First-principles data

## monoclinic Na3PaS4 (sodium protactinium sulfide) (P2/c, no. 13)
DFT (r2SCAN) results
volume per atom: 23.1 Å³ per atom

## RbFeInCl6 (C2)
r²SCAN+U+rVV10 results
volume per atom: 29.2 Å³ per atom

## tetragonal Na5LuMo4O16 (sodium lutetium molybdenum oxide) (I4_1/a, no. 88)
DFT (r2SCAN) results
volume per atom: 13.9 Å³ per atom
observed: volume 14.04 Å³/atom (diffraction)

## orthorhombic In2CrPuO8 (indium chromium plutonium oxide) (Cmmm, no. 65)
r²SCAN+U results
volume per atom: 12.3 Å³ per atom

## monoclinic RbSrNbS4 (rubidium strontium niobium sulfide) (P2_1/m, no. 11)
r²SCAN+rVV10 results
volume per atom: 29.3 Å³ per atom

## orthorhombic Gd3NbO7 (gadolinium niobium oxide) (Cmcm, no. 63)
DFT (r2SCAN) results
volume per atom: 13.5 Å³ per atom

## C3H5ClN2O (P21/c)
r²SCAN+rVV10 results
volume per atom: 10.1 Å³ per atom
observed: volume 10.48 Å³/atom (173 K, diffraction)

## rhombohedral Co-Ni-Cu compound Co2Ni6Cu3 (R-3m, no. 166)
DFT (r2SCAN) results
volume per atom: 10.8 Å³ per atom

## Mn2IrN (P-6m2)
DFT (r2SCAN) results
volume per atom: 11.3 Å³ per atom

## orange HgI2 (P42/nmc)
r²SCAN+rVV10 results
volume per atom: 40.2 Å³ per atom
observed: volume 39.67 Å³/atom (200 K, diffraction)

## monoclinic Ni-Cu compound NiCu2 (Cm, no. 8)
DFT (r2SCAN) results
volume per atom: 11.1 Å³ per atom

## Ba6NiPt (P-31c)
DFT (r2SCAN) results
volume per atom: 49.0 Å³ per atom

## monoclinic NaCuMnTe3 (sodium copper manganese telluride) (P2_1/m, no. 11)
r²SCAN+rVV10 results
volume per atom: 25.1 Å³ per atom

## rhombohedral Na3Y3NpSe8 (sodium yttrium neptunium selenide) (R-3m, no. 166)
r²SCAN+rVV10 results
volume per atom: 26.8 Å³ per atom

## NiFeBr6 (C2/m)
r²SCAN+U+rVV10 results
volume per atom: 27.0 Å³ per atom

## Sr8Ca2La (C2/m)
DFT (r2SCAN) results
volume per atom: 52.5 Å³ per atom